First-principles data

When CsKY<sub>2</sub>Cd<sub>2</sub>N<sub>4</sub> (space group I-42m, #121) (+1.6% biaxial strain parallel to (001)) is calculated with PBEsol, the volume is 24 Å³ per atom.
We ran PBEsol on YCo5 (space group P6/mmm) (+2.25% biaxial strain in the (0001) plane) and found that its volume is 14 Å³ per atom. As measured, unstrained YCo5 (P6/mmm) has a volume of 14.06 Å³/atom (diffraction).
We ran PBEsol on Ti<sub>4</sub>PdPt<sub>3</sub>Sn<sub>4</sub> (space group P-43m, #215) (same cell size and shape as Ti<sub>4</sub>PdPt<sub>3</sub>Ge<sub>4</sub>) and found that its mean nearest-neighbor separation is 2.546 angstrom and its mean bond length between the Sn site and its 4 nearest neighbours is 2.559 angstrom.
When Pb3HfTi2O9 (space group P4/mmm) is calculated with PBE, the electron effective mass is 0.72 mₑ.
When Ni<sub>9</sub>B<sub>2</sub>Si<sub>4</sub> (space group I-42m, #121) is calculated with PBE, the formation energy is -0.5 eV/atom.
When WMoSe4 (space group Pmma) (-2% biaxial strain in the (100) plane) is calculated with HSE06@PBE, the theoretical E<sub>g</sub>^dir is 1.343 eV. Experimentally, unstrained WMoSe4 (alloy, P63/mmc) has a smallest direct gap of 1.56 eV (optical absorption at room temperature).
We ran PBEsol on Mn2NiO3 (space group P-3m1) (-2.4% uniaxial strain along [0001]) and found that its unit-cell parameter a is 3.095 angstrom, its c lattice constant is 6.946 angstrom, its density is 6.243 g cm⁻³, its mean nearest-neighbor separation is 2.101 angstrom, its d<sub>min</sub>(O–first shell) is 2.073 angstrom and its longest O–X distance (X = first-shell neighbor) is 2.187 angstrom.
When ordered Mg<sub>0.75</sub>Zn<sub>0.25</sub>O (space group P-43m, #215) is calculated with PBE, the theoretical E<sub>g</sub>^dir is 2.648 eV.
When CuZnAs (space group F-43m) (+2% biaxial strain in the (001) plane) is calculated with PBEsol, the density is 6.856 g cm⁻³, the mean nearest-neighbor separation is 2.523 angstrom, the d<sub>min</sub>(As–first shell) is 2.523 angstrom, the longest As–X distance (X = first-shell neighbor) is 2.523 angstrom and the strain component in the direction normal to (001) is -3.422 %.
We ran PBE on HfTiO<sub>2</sub>S<sub>2</sub> (space group Cmmm, #65) (pressurized to 16 GPa) and found that its volume is 14 Å³ per atom.
When Ti<sub>2</sub>CN (space group P4/mmm, #123) (uniaxially strained by +1% along [100]) is calculated with PBEsol, the c lattice constant is 4.242 angstrom, the density is 5.244 g cm⁻³, the mean nearest-neighbor separation is 2.121 angstrom, the d<sub>min</sub>(Ti–first shell) is 2.121 angstrom, the longest Ti–X distance (X = first-shell neighbor) is 2.132 angstrom and the mean ε<sub>trans</sub> is -0.208 %.
We ran LDA on Ag<sub>2</sub>AuSn (space group P3m1, #156) (remark: doubtful) and found that its N(E) within ~0.2 eV of E<sub>F</sub> is 0.312 states/eV per atom.
When Ag<sub>5</sub>CuBi<sub>2</sub> (space group Pm, #6) is calculated with PET-MAD-S 1.6 (machine-learned potential), the Voigt–Reuss–Hill shear modulus is 12.13 GPa and the Young's modulus (Voigt–Reuss–Hill average) is 34.48 GPa.
When Mg<sub>3</sub>Cu<sub>5</sub> (space group C222, #21) is calculated with PBEsol, the formation energy is 0.0 eV/atom.
We ran PBE on L12 scandium trialuminide (pressurized to 12 GPa) and found that its N(E) within ~0.2 eV of E<sub>F</sub> is 0.288 states/eV per atom, its average electron speed at the Fermi level is 7.902 10⁵ m/s, its directionally averaged bare plasma frequency is 5.993 eV and its orientationally averaged ρλ figure of merit is 12.47 10⁻¹⁶ Ω m².
When HfMo<sub>2</sub>TiO<sub>8</sub> (space group P2/m, #10) (uniaxially strained by +0.5% along [001]) is calculated with r2SCAN, the longest O–X distance (X = first-shell neighbor) is 2.096 angstrom and the mean ε<sub>trans</sub> is -0.191 %.
When diantimony trioxide (Sb<sub>2</sub>O<sub>3</sub>) (space group Pccn, #56) (+1% biaxial strain parallel to (010)) is calculated with PBEsol, the electron effective mass is 0.54 mₑ.
When RuFeSe<sub>4</sub> (space group P2/m, #10) is calculated with MACE-MPA-0 (machine-learned potential), the volume is 18 Å³ per atom.
When ordered Sn<sub>0.625</sub>Ge<sub>0.375</sub>O (space group Imm2, #44) (+2.25% biaxial strain parallel to (001)) is calculated with r2SCAN, the theoretical E<sub>g</sub> is 0.8 eV.
When cubic germanium monosulfide (space group Fm-3m, #225) is calculated with PBEsol, the volume is 19 Å³ per atom. Experiment gives GeS (Pnma) a volume of 20.48 Å³/atom (diffraction).
We ran optB88-vdW on rock salt niobium(IV) carbide and found that its elastic stiffness coefficient c<sub>44</sub> is 163.8 GPa, its Poisson's ratio ν<sub>H</sub> in the Hill approximation is 0.226, its longitudinal wave velocity of the polycrystalline aggregate is 8.574 km s⁻¹, its v<sub>t</sub> (polycrystal) is 5.102 km s⁻¹ and its Debye temperature from elastic wave velocities is 746.2 K. In experiments on it, the C44 is 150 GPa (rock salt, single crystal), the Poisson's ratio is 0.22 (298 K) and the Debye temperature is 761 K (NaCl type, calorimetric).
When HfZrO4 (space group Cmmm) is calculated with MACE-MPA-0 (machine-learned potential), the energy relative to the C2/m phase is -39.78 meV/atom.
We ran PBE on Rh<sub>3</sub>AgB<sub>4</sub> (space group Pmm2, #25) (uniaxially strained by +0.5% along [001]) and found that its theoretical E<sub>g</sub> is 0.0 eV.
When Y2NBr3 (space group Ibam) (at 1.5 GPa) is calculated with r2SCAN, the unit-cell parameter a is 6.924 angstrom, the b-axis lattice constant is 13.31 angstrom, the c lattice constant is 6.197 angstrom, the density is 5.020 g cm⁻³, the mean nearest-neighbor separation is 2.571 angstrom and the d<sub>min</sub>(Y–first shell) is 2.247 angstrom.